Within GW (G0W0 from PBE), villiaumite (NaF) is found to have a calculated energy band gap of 11.10 eV. As measured, NaF (Fm-3m) has a band gap of 11.5 eV. Pt2Si [P63/mmc] (under 10 GPa pressure) was studied in r2SCAN, where its N(E) within ~0.2 eV of EF equals 0.396 states/eV per atom. Sr3MnVO6 [R-3c] was studied in PBE+U, where its net spin moment equals 0.36 μ_B/atom. wurtzite InN (-2.25% biaxial strain in (11-20), no Poisson relaxation) was studied in MACE-MPA-0 (machine-learned potential), where its lowest ω_opt(Γ) (< 0 if imaginary) equals 87.38 1/cm. Within HSE06, TiNbO4 [I-4m2] (uniaxially strained by +1.6% along [110]) is found to have a calculated energy band gap of 0.00 eV. Sc2YAlO6 [P-6m2] (on the lattice of Sc2InAlO6) was studied in HSE06, where its calculated Eg^dir equals 5.104 eV. Within r2SCAN, ThCr2Si2-type LaCo2P2 ((110) in-plane biaxial strain of +3%) is found to have a N(E) within ~0.2 eV of EF of 0.740 states/eV per atom. Within PBE, Pb2CGe [P63mc] (uniaxially strained by +1.2% along [1-100]) is found to have a N(E) within ~0.2 eV of EF of 0.398 states/eV per atom, a strain-induced change in total energy of 0.474 meV/atom and a uniaxial stress σ (positive in tension) of 0.541 GPa. Within PBE, Ti4Si3Ge [P2/m] ((100) in-plane biaxial strain of +2%) is found to have a calculated energy band gap of 0.00 eV. Within LDA, BaMg2P2 [P-3m1] (+2.25% biaxial strain in the (0001) plane) is found to have a calculated Eg^dir of 1.762 eV. Within PBEsol, Ba2HfPbO6 [I4/m] is found to have an ε(0) of 30.5. TaNb2SbO10 [Pm] was studied in PBEsol, where its V/N equals 13.8 A^3/atom.